compound & space group & case & method & remark & result & measured \\
\hline
Sr$_2$ScNbO$_6$ & I4/m & +3% uniaxial deformation along [100] & MACE-MPA-0+D3(BJ) (machine-learned potential) & - & volume 13.5 A^3/atom & - \\
FeCdIn8 & C222 & +3.6% shear strain between [010] and [100] & PBEsol & - & magnetic moment 0.17 Bohr magnetons per atom & - \\
MgY$_4$ScOs$_2$ & R$\bar{3}$m & - & MS2 & doubtful: it includes the strain energy of another functional's geometry & ΔE$_f$ 0.01 eV atom⁻¹ & - \\
stishovite (SiO2) & P42/mnm & - & SCAN & - & computed minimum direct energy gap 6.478 eV & optical gap = 8.75 eV (single crystal, 290 K, optical absorption threshold) \\
AsFeO2S & Pmm2 & - & rev-vdW-DF2 & - & computed electronic band gap 0.00 eV & - \\
ordered Sn$_{0.5}$Ge$_{0.5}$SSe & Pm & +2.4% uniaxial deformation along [001] & PBE+D3(BJ) & - & length of lattice vector a 5.809 Å; cell length b 3.616 Å; c lattice constant 6.460 Å; density ρ 5.059 g/cm^3; mean distance to the closest neighbouring atom 2.540 Å; shortest Se nearest-neighbour distance 2.563 Å & - \\
DyNiAl$_4$ & Cmcm & - & PBE & - & volume 17.2 A^3/atom & - \\
wurtzite CdSe & P63mc & - & PBEsol & - & average electron effective mass 0.05 m0 & electron mass = 0.13 m_e (at Γ) \\
Ag$_2$MnV$_3$O$_8$ & R3m & - & RPBE & not the ground state & largest atomic spin magnetic moment 4.207 μB & - \\
Sn$_4$PtTe$_{10}$ & P$\bar{3}$m1 & at a pressure of 4 GPa & rev-vdW-DF2 & - & DOS near E$_F$ (about ±0.4 eV) 0.513 states/eV per atom & - \\
GaAlNP & P3m1 & - & PBEsol & - & wavenumber of the lowest-lying optical phonon at the Brillouin zone centre (negative if imaginary) 109.7 cm⁻¹ & - \\
ordered Ca$_3$AsCl$_{1.5}$Br$_{1.5}$ & Pmmm & - & PBEsol & - & ΔE$_f$ -1.97 eV atom⁻¹ & - \\
Ti$_3$Nb$_3$Al$_2$C$_4$ & P3m1 & +1% uniaxial deformation along [11$\bar{2}$0] & PBEsol & - & DOS near E$_F$ (about ±0.4 eV) 0.325 states/eV per atom; E(ε) − E(0) 1.096 meV/atom; stress along the uniaxial loading direction (positive for tension) 3.009 GPa & - \\
K$_2$AgTlF$_6$ & Fm$\bar{3}$m & - & PBEsol & - & wavenumber of the lowest-lying optical phonon at the Brillouin zone centre (negative if imaginary) -95.61 cm⁻¹ & - \\
CoAgCu & P3m1 & - & PBEsol & - & magnetic moment 0.00 Bohr magnetons per atom & - \\
NaCl-type strontium telluride & - & - & PBE & - & B$_0$ 32 GPa & bulk modulus = 39.5 GPa (powder) \\
WCu$_5$ & R$\bar{3}$c & - & MACE-MPA-0 (machine-learned potential) & - & B$_0$ 183 GPa & - \\
RuCo5 & P2/m & -1% uniaxial strain along [010] & PBE & - & length of lattice vector a 4.414 Å; cell length b 2.504 Å; c lattice constant 6.203 Å; density ρ 9.586 g/cm^3; mean distance to the closest neighbouring atom 2.480 Å; shortest Co nearest-neighbour distance 2.463 Å & - \\
ordered Ga$_{2.5}$Al$_{0.5}$N$_2$P & P3m1 & -1.5% (0001) biaxial strain & PBE & - & length of lattice vector a 3.362 Å; c lattice constant 17.19 Å; density ρ 4.872 g/cm^3; mean distance to the closest neighbouring atom 2.031 Å; shortest Ga nearest-neighbour distance 1.970 Å; longest Ga bond length in the first coordination shell 2.229 Å & - \\
disilicon dinitride oxide & Cmc2$_1$ & +1% uniaxial deformation along [001] & HSE06@PBE & - & computed minimum direct energy gap 6.325 eV & - \\
CrTiCN & Cm & +2.4% (001) biaxial strain & HSE06 & - & magnetic moment 0.00 Bohr magnetons per atom & - \\
YIr$_2$Si$_2$ & I4/mmm & - & r2SCAN & - & wavenumber of the lowest-lying optical phonon at the Brillouin zone centre (negative if imaginary) 108.8 cm⁻¹ & - \\
GaAl$_2$PAs$_2$ & P3m1 & +1% (0001) biaxial strain & PBEsol & doubtful & relative permittivity ε$_r$ (electronic contribution, averaged over directions) 10.42; isotropically averaged refractive index n(λ → ∞) 3.228 & - \\
ordered Cd$_{0.5}$Zn$_{0.5}$Te & P3m1 & - & PBEsol & - & B$_0$ 45 GPa & - \\
Cs2PbF6 & Fm-3m & at 2 GPa & r2SCAN & - & volume 19.7 A^3/atom & - \\
Y$_2$CaSe$_4$ & Fd$\bar{3}$m & - & r2SCAN & doubtful: it includes the strain energy of another functional's geometry & ΔE$_f$ -2.19 eV atom⁻¹ & - \\
ordered Al$_{0.25}$Sc$_{0.5}$In$_{0.25}$N & I4/mmm & - & PBEsol & - & B$_0$ 209 GPa & - \\
ordered LaCl$_{1.5}$I$_{1.5}$ & Amm2 & - & r2SCAN+D4 & doubtful & hole effective mass (harmonic mean over directions) 0.830 m0 & - \\
H2CdSnO4 & Pm & - & PBEsol & - & volume 10.0 A^3/atom & - \\
HfNbO4 & P2_1/c & - & SevenNet-0 (machine-learned potential) & without LO-TO splitting & highest Γ-point phonon frequency 611 cm⁻¹ & - \\
perovskite BaZrS3 & Pnma & +2% biaxial strain in the (100) plane & r2SCAN & - & length of lattice vector a 8.589 Å; cell length b 3.978 Å; c lattice constant 14.73 Å; density ρ 4.286 g/cm^3; mean distance to the closest neighbouring atom 2.670 Å; shortest Ba nearest-neighbour distance 3.200 Å & BaZrS3 (distorted perovskite (GdFeO3 type), Pnma): a = 7.056, b = 9.962, c = 6.996 Å (single crystal, 100 K, Pnma setting, single-crystal X-ray diffraction, on the paper's own axes) \\
magnesiochromite (magnesium chromite) & - & - & PBEsol & not the ground state & Poisson's ratio (Voigt–Reuss–Hill average) 0.327; polycrystalline P-wave velocity 7.996 km s⁻¹; polycrystalline shear wave velocity 4.053 km s⁻¹; elastic Debye temperature θ$_D$ 621.4 K & - \\